DFT results

PBE gives HfSnC2 (hafnium tin carbide) (Cm, no. 8) an a-axis lattice constant of 6.287 Å, a b-axis lattice constant of 10.94 Å, a unit-cell parameter c of 5.661 Å, a mass density of 8.218 g cm⁻³, a mean nearest-neighbour distance of 2.185 Å and a lattice angle β of the conventional cell of 90.07 deg. LDA gives Sr2CaTi3O9 (strontium calcium titanium oxide) (Cmmm, no. 65) (+1% axial strain in the [010] direction) an a-axis lattice constant of 5.422 Å, a b-axis lattice constant of 16.46 Å, a unit-cell parameter c of 3.837 Å, a mass density of 4.875 g cm⁻³, a mean nearest-neighbour distance of 2.081 Å and a shortest bond length from Ca to its first coordination sphere of 2.707 Å. r2SCAN predicts that Ta3CN2 (C2/m) (-0.5% uniaxial strain along [100]) has an a-axis lattice constant of 10.03 Å, a b-axis lattice constant of 4.378 Å, a unit-cell parameter c of 6.307 Å, a mass density of 14.84 g cm⁻³, a mean nearest-neighbour distance of 2.176 Å and a shortest bond length from Ta to its first coordination sphere of 2.151 Å. PBE gives LiAg2Al (P4/mmm) (+1% biaxial strain in the (001) plane) an a-axis lattice constant of 3.246 Å, a unit-cell parameter c of 6.151 Å, a mass density of 6.396 g cm⁻³, a mean nearest-neighbour distance of 2.760 Å, a shortest bond length from Li to its first coordination sphere of 2.757 Å and a maximum distance from Li to its first-shell neighbors of 2.757 Å. PBE+D3(BJ) predicts that In3GaSe2S2 (P3m1, no. 156) (-2% (0001) biaxial strain) has an a-axis lattice constant of 3.807 Å, a unit-cell parameter c of 16.50 Å, a mass density of 5.101 g cm⁻³, a mean nearest-neighbour distance of 2.534 Å, a shortest bond length from S to its first coordination sphere of 2.517 Å and a maximum distance from S to its first-shell neighbors of 2.519 Å. PBE+U predicts that YFeGeO5 (P1, no. 1) has an a-axis lattice constant of 7.036 Å, a b-axis lattice constant of 7.107 Å and a unit-cell parameter c of 7.126 Å. PBEsol predicts that L12-ordered Fe3Au has an a-axis lattice constant of 3.706 Å, a mass density of 11.89 g cm⁻³ and a mean nearest-neighbour distance of 2.621 Å. PBE gives the Zn-Pb-Sn compound Zn2PbSn (Pm, no. 6) (-2% (001) biaxial strain) an a-axis lattice constant of 4.073 Å, a b-axis lattice constant of 4.083 Å, a unit-cell parameter c of 5.749 Å, a mass density of 8.428 g cm⁻³, a mean nearest-neighbour distance of 2.789 Å and a shortest bond length from Sn to its first coordination sphere of 2.964 Å. LDA gives the Co-Al compound CoAl4 (C2/m, no. 12) (at 10 GPa) an a-axis lattice constant of 8.909 Å, a b-axis lattice constant of 2.674 Å, a unit-cell parameter c of 6.365 Å, a mass density of 4.313 g cm⁻³, a mean nearest-neighbour distance of 2.451 Å and a mean Co-site bond distance (CN = 12) of 2.559 Å. In the lab, Rb2PtS2 (Immm) shows a = 3.64, b = 7.33, c = 9.87 Å (diffraction, on the paper's own axes). PBE predicts that Rb2PtS2 (rubidium platinum sulfide) (Immm, no. 71) (-1.2% axial strain in the [100] direction) has an a-axis lattice constant of 3.642 Å, a b-axis lattice constant of 7.409 Å, a unit-cell parameter c of 10.03 Å, a mass density of 5.276 g cm⁻³, a mean nearest-neighbour distance of 2.801 Å and a shortest bond length from Rb to its first coordination sphere of 3.429 Å. PBEsol gives Ga2B3P5 (Imm2, no. 44) (+1.2% axial strain in the [001] direction) an a-axis lattice constant of 3.406 Å, a b-axis lattice constant of 17.11 Å, a unit-cell parameter c of 5.036 Å, a mass density of 3.699 g cm⁻³, a mean nearest-neighbour distance of 2.056 Å and a shortest bond length from P to its first coordination sphere of 1.992 Å. PBEsol gives Li2TaNbO6 (lithium tantalum niobium oxide) (R3, no. 146) (-2% (0001) biaxial strain) an a-axis lattice constant of 5.035 Å, a unit-cell parameter c of 13.97 Å, a mass density of 6.233 g cm⁻³, a mean nearest-neighbour distance of 1.916 Å, a shortest bond length from Li to its first coordination sphere of 1.984 Å and a maximum distance from Li to its first-shell neighbors of 2.241 Å. PBEsol predicts that LiBSe2 (Cm, no. 8) (at 15 GPa) has an a-axis lattice constant of 6.673 Å, a b-axis lattice constant of 3.141 Å, a unit-cell parameter c of 5.846 Å, a mass density of 5.056 g cm⁻³, a mean nearest-neighbour distance of 2.014 Å and a shortest bond length from Li to its first coordination sphere of 2.384 Å. PBE gives La2YLuO6 (lanthanum yttrium lutetium oxide) (P21/c, no. 14) (+3% (001) biaxial strain) an a-axis lattice constant of 6.037 Å, a b-axis lattice constant of 6.240 Å, a unit-cell parameter c of 10.24 Å, a mass density of 6.808 g cm⁻³, a mean nearest-neighbour distance of 2.271 Å and a shortest bond length from O to its first coordination sphere of 2.207 Å. PBE+U predicts that Cr4Sb2O9 (Pbam, no. 55) has an a-axis lattice constant of 7.941 Å, a b-axis lattice constant of 8.291 Å and a unit-cell parameter c of 6.172 Å. r2SCAN predicts that SnCdS2 (tin cadmium sulfide) (P4/mmm, no. 123) has an a-axis lattice constant of 3.981 Å, a unit-cell parameter c of 5.620 Å, a mass density of 5.504 g cm⁻³, a mean nearest-neighbour distance of 2.810 Å, a shortest bond length from Sn to its first coordination sphere of 2.810 Å and a maximum distance from Sn to its first-shell neighbors of 2.815 Å. PBEsol predicts that CuCo2InO4 (C2/m) (+1% biaxial strain in the (001) plane) has an a-axis lattice constant of 12.48 Å, a b-axis lattice constant of 2.871 Å, a unit-cell parameter c of 4.842 Å, a mass density of 6.956 g cm⁻³, a mean nearest-neighbour distance of 1.949 Å and a shortest bond length from Cu to its first coordination sphere of 2.072 Å. PBE predicts that FeNi2O4 (iron nickel oxide) (Fd-3m, no. 227) (remark: doubtful: a missing or small moment may come from starting with too little spin, or none) has an a-axis lattice constant of 8.111 Å, a mass density of 5.906 g cm⁻³ and a mean nearest-neighbour distance of 1.863 Å. PBEsol gives InGaSeTe (Fmmm, no. 69) (+1.5% axial strain in the [010] direction) an a-axis lattice constant of 6.499 Å, a b-axis lattice constant of 11.51 Å, a unit-cell parameter c of 11.56 Å, a mass density of 6.010 g cm⁻³, a mean nearest-neighbour distance of 2.697 Å and a shortest bond length from Ga to its first coordination sphere of 2.447 Å. In the lab, SrRuO3 (orthorhombic perovskite, Pnma) shows a density of 6518 kg/m³. PBE predicts that tetragonal SrRuO3 (I4/mcm, no. 140) has an a-axis lattice constant of 5.562 Å, a unit-cell parameter c of 8.033 Å, a mass density of 6.327 g cm⁻³, a mean nearest-neighbour distance of 2.115 Å, a shortest bond length from O to its first coordination sphere of 2.000 Å and a maximum distance from O to its first-shell neighbors of 2.008 Å. Measurements on unstrained KScO2 (α-NaFeO2 type, R-3m) find a = 3.22, c = 18.3 Å (powder) and a density of 3.46 g/cm³ (powder). PBE gives KScO2 (potassium scandium oxide) (R-3m, no. 166) (+0.8% (0001) biaxial strain) an a-axis lattice constant of 3.274 Å, a unit-cell parameter c of 18.42 Å, a mass density of 3.380 g cm⁻³, a mean nearest-neighbour distance of 2.320 Å, a shortest bond length from K to its first coordination sphere of 2.740 Å and a maximum distance from K to its first-shell neighbors of 2.740 Å. In experiments on Ni3S4 (Fd-3m), a = 9.48 Å and the density is 4.7 g/cm³. PBEsol gives Ni3S4 (nickel sulfide) (Fd-3m, no. 227) an a-axis lattice constant of 9.308 Å, a mass density of 5.013 g cm⁻³, a mean nearest-neighbour distance of 2.180 Å, a shortest bond length from Ni to its first coordination sphere of 2.152 Å and a maximum distance from Ni to its first-shell neighbors of 2.251 Å. Measurements on MnTe (hexagonal, P63/mmc) find a density of 6 g/cm³ (298 K). PBEsol predicts that MnTe (manganese telluride) (Fm-3m, no. 225) (ISPIN = 1) has an a-axis lattice constant of 5.216 Å, a mass density of 8.543 g cm⁻³ and a mean nearest-neighbour distance of 2.608 Å. PBE gives a 2D form of ordered SiAs0.5P0.5 an a-axis lattice constant of 3.611 Å, a b-axis lattice constant of 20.93 Å, a mean nearest-neighbour distance of 2.313 Å, a thickness between the outermost atoms of 4.792 Å, a shortest bond length from Si to its first coordination sphere of 2.270 Å and a maximum distance from Si to its first-shell neighbors of 2.435 Å.